Computed values

[MACE-MPA-0 (machine-learned potential)] Ge1 Ir3 Pd3 Si2 (P-6): ΔHf = -0.49 eV/atom
[PBE+D3(BJ)] S2 Se2 Ti1 Zr1 (P-3m1): cell length a = 3.558 Å, lattice parameter c = 11.57 Å, mass per unit volume = 4.728 g cm⁻³, average nearest-neighbor distance = 2.550 Å
[WC] Cr1 Hf1 N3 Zr1 (P3m1), uniaxial [1-100] strain of +1.5%: electronic DOS in a window of about ±0.4 eV centered on the Fermi energy = 0.309 states/eV per atom, largest local magnetic moment (spin contribution) = 1.861 Bohr magnetons
[LDA] Pt1 Sn4 (Ccce): calculated energy gap = 0.00 eV; vs observed: band gap 0 eV (orthorhombic Pt1 Sn4 type, metallic, no gap)
[PBE+U] Cu2 Ga8 Gd1 Rh2 (Fmmm): largest local magnetic moment (spin contribution) = 6.930 Bohr magnetons
[PBE+rVV10L] ZnSnO2 (P4mm) (remark: doubtful): directionally averaged hole effective mass (harmonic mean) = 1.282 m0
[PBEsol0] ScPb2TaO6 (Amm2), +1% uniaxial strain along [001]: calculated energy gap = 4.48 eV
[PBEsol] Ni2 V1 (I4/mmm) (remark: doubtful: it includes the strain energy of another functional's geometry): ΔHf = -0.21 eV/atom
[r2SCAN] W2Ta3 (Fmmm), -1% uniaxial strain along [100]: cell length a = 3.193 Å, length of lattice vector b = 4.647 Å, lattice parameter c = 22.94 Å, mass per unit volume = 17.77 g cm⁻³, average nearest-neighbor distance = 2.747 Å, d_min(W–first shell) = 2.686 Å
[PBEsol] Co1 Ni1 W4 (R-3m), at p = 9 GPa: volume change = -3.422 %
[r2SCAN] As6 Ca5 Ga2 (Pbam), at p = 2 GPa: cell length a = 11.26 Å, length of lattice vector b = 13.01 Å, lattice parameter c = 4.112 Å, mass per unit volume = 4.353 g cm⁻³, average nearest-neighbor distance = 2.664 Å, d_min(Ga–first shell) = 2.459 Å; vs observed: As6 Ca5 Ga2 (Pbam): a = 11.357, b = 13.224, c = 4.138 Å (diffraction, on the paper's own axes); As6 Ca5 Ga2 (orthorhombic, Pbam) at ambient pressure: density 4.11 g/cm³ (directly measured)
[optB88-vdW] InPbAsI2 (P-6m2): lowest Γ-point phonon frequency excluding acoustic modes (imaginary reported as negative) = -107.5 cm^-1
[CHGNet 0.3.0 (machine-learned potential)] zinc-blende BP (F-43m), -3% uniaxial strain along [110], other dimensions held (remark: without LO-TO splitting): maximum zone-center phonon frequency (no LO-TO splitting) = 599 cm^-1; vs observed: unstrained BP (zinc blende, F-43m): highest zone-centre phonon 794 cm⁻¹ (300 K, Raman scattering)
[LDA] C2 Si1 Ti1 (P3m1), (0001)-plane biaxial strain: +2%, cell clamped out of plane (remark: without LO-TO splitting): maximum zone-center phonon frequency (no LO-TO splitting) = 702 cm^-1
[PBE] V1 W4 (Fmmm): mass per unit volume = 16.69 g cm⁻³, average nearest-neighbor distance = 2.690 Å, cell length a = 3.152 Å, length of lattice vector b = 4.497 Å, lattice parameter c = 22.07 Å, mean first-shell distance at the W site = 2.848 Å
[MACE-MPA-0 (machine-learned potential)] Fe2 O14 P4 Sr1 (P-1), under biaxial strain of +3% in the (001) plane (remark: not the ground state): average volume per atom = 13.3 Å³/atom; vs observed: unstrained Fe2 O14 P4 Sr1 (P-1): volume 12.15 Å³/atom (298 K, diffraction)